crystal  space group  case  theory  remark  result  experimental value
PtHgF6  R-3, no. 148  -  PBEsol  -  lowest zone-center optical phonon frequency (negative if imaginary) 99.45 cm-1; mean clamped-ion dielectric constant 3.827; n∞ (orientational average) 1.956  -
ZrSnTe4  Cmc21, no. 36  -  HSE06  -  calculated smallest direct gap 0.701 eV  -
HgGeTe  C2/m, no. 12  -  PBEsol  doubtful  length of lattice vector a 19.40 angstrom; lattice parameter b 4.044 angstrom; shortest center-to-vertex distance in the Hg coordination polyhedron 2.927 angstrom; largest Hg–ligand distance in the first coordination shell 3.388 angstrom  -
HgBH5  C2/c, no. 15  -  r2SCAN  -  electron effective mass 0.35 mₑ  -
Ni5Ag3  Pmm2, no. 25  -  AM05  -  net magnetic moment μ 0.29 Bohr magnetons per atom  -
Pb2RuBiO6  Fm-3m  on the lattice of Ba2RuBiO6  r2SCAN  -  net magnetic moment μ 0.30 Bohr magnetons per atom  -
CuNi3Au3In3  P3m1, no. 156  -  r2SCAN  -  volume 16.8 Å^3/atom  -
WMoPd4  P4/mmm  -  LDA  -  volume 14.4 Å^3/atom  -
Ba4Zr3TiO12  P4/mmm, no. 123  at 6 GPa  r2SCAN+rVV10  -  electron effective mass 0.75 mₑ  -
LiMgIr4Sn4  Pmm2, no. 25  +1.5% biaxial strain in the (001) plane  PBEsol  doubtful  total energy per atom referenced to zero strain 4.240 meV atom⁻¹  -
Rb4NiMn2O6  C2/m  -  r2SCAN  -  net magnetic moment μ 0.00 Bohr magnetons per atom  -
ZnSiO3 (zinc metasilicate)  Ibam, no. 72  +2% uniaxial strain along [001], other dimensions held  AM05  -  mean clamped-ion dielectric constant 2.685; n∞ (orientational average) 1.639  unstrained ZnSiO3 (amorphous): refractive index = 1.65 (at 589 nm)
CrO (chromium monoxide)  P-62m, no. 189  -  LDA  not the ground state  net magnetic moment μ 1.02 Bohr magnetons per atom  -
AgAl2Te4  P-42m  -  HSE06  without LO-TO splitting  ω_max(Γ) 347 cm-1  -
HfZr2Ni4Ge4  Immm, no. 71  +1% uniaxial strain along [100], other dimensions held  r2SCAN  -  average nearest-neighbour interatomic distance 2.497 angstrom; shortest center-to-vertex distance in the Hf coordination polyhedron 2.750 angstrom; largest Hf–ligand distance in the first coordination shell 2.763 angstrom  -
NiAs-type NbS  P63/mmc  -3% uniaxial strain along [1-100]  HSE06  -  volume 15.1 Å^3/atom  unstrained NbS (P63/mmc): volume = 15.42 Å³/atom (diffraction)
TaHfW4  C2/m, no. 12  -  N12  doubtful: it includes the strain energy of another functional's geometry  formation energy from the elements -0.05 eV/atom  -
MnFe2  Cmcm, no. 63  -  r2SCAN  -  lowest zone-center optical phonon frequency (negative if imaginary) 166.6 cm-1  -
TaV3Au8  Immm  -  SevenNet-0 (machine-learned potential)  -  volume 17.5 Å^3/atom  -
Mg2Hg3SeSTe3  C2221, no. 20  -  r2SCAN  -  density 6.014 g/cm³; average nearest-neighbour interatomic distance 2.699 angstrom; length of lattice vector a 6.367 angstrom; lattice parameter b 31.17 angstrom; c-axis lattice parameter 6.368 angstrom; mean Hg-site bond distance (CN = 4) 2.712 angstrom  -
Ba4As2S  Fd-3m, no. 227  -  PET-OMAD-S (machine-learned potential)  -  lowest zone-center optical phonon frequency (negative if imaginary) 28.18 cm-1  -
BaSrGa2  P21/m, no. 11  -  PET-MAD-S 1.6 (machine-learned potential)  -  volume 37.1 Å^3/atom  -
γ-nickel(II) orthosilicate  -  at 5 GPa  mBJ  -  net magnetic moment μ 0.57 Bohr magnetons per atom  -
CV2  P-3m1, no. 164  -  PBEsol  -  average DOS within approximately ±0.2 eV of the Fermi level 0.542 states/eV per atom; ⟨vF⟩ 2.150 10⁵ m/s  -